First-principles data

[HSE06] ReIn [P6/mmm]: incompressibility = 172 GPa
[HSE06] CrB-type CaSi [Cmcm], -3% uniaxial strain along [100]: lowest Γ-point phonon frequency excluding acoustic modes (imaginary reported as negative) = 155.3 cm⁻¹
[LAK] MoPt2-type WPt₂, at 8 GPa: density of states within about 0.2 eV of the Fermi energy = 0.520 states/eV per atom, average band velocity magnitude at EF = 5.955 10⁵ m/s
[vdW-DF-cx] monoclinic Ca1 Cl2 N2 [C2/m]: formation energy from the elements = -1.64 eV atom⁻¹
[LDA] orthorhombic Ga1 In1 Te2 [Pmn2₁]: atomic volume = 27.0 Å^3/atom
[HSE12s] rhombohedral Mg1 N1 Sc2 [R3̄m]: atomic volume = 17.6 Å^3/atom
[PBEsol] monoclinic Cl4 Cs1 Rb2 Tl1 [P2/m]: formation energy from the elements = -1.74 eV atom⁻¹
[PBEsol] rhombohedral N8 Si1 Zr5 [R3̄m]: calculated VBM–CBM gap = 0.63 eV
[MVS] triclinic Cd1 Mg1 O3 Zn1 [P1]: me* = 0.25 m0
[r2SCAN] trigonal In1 Li1 P1 [P3̄m1]: me* = 0.35 m0
[HSE06] wolframite-type NiMoO₄ (remark: not the ground state): largest local spin magnetic moment μ_spin = 1.746 Bohr magnetons; vs experimental value: NiMoO4 (C2/m): ordered moment 1.62 μB (for Ni, 1.5 K, neutron powder diffraction)
[HSE06] rhombohedral Ge5 S1 Se2 Te2 [R3m] (remark: doubtful): hole effective mass (harmonic mean over directions) = 0.043 m0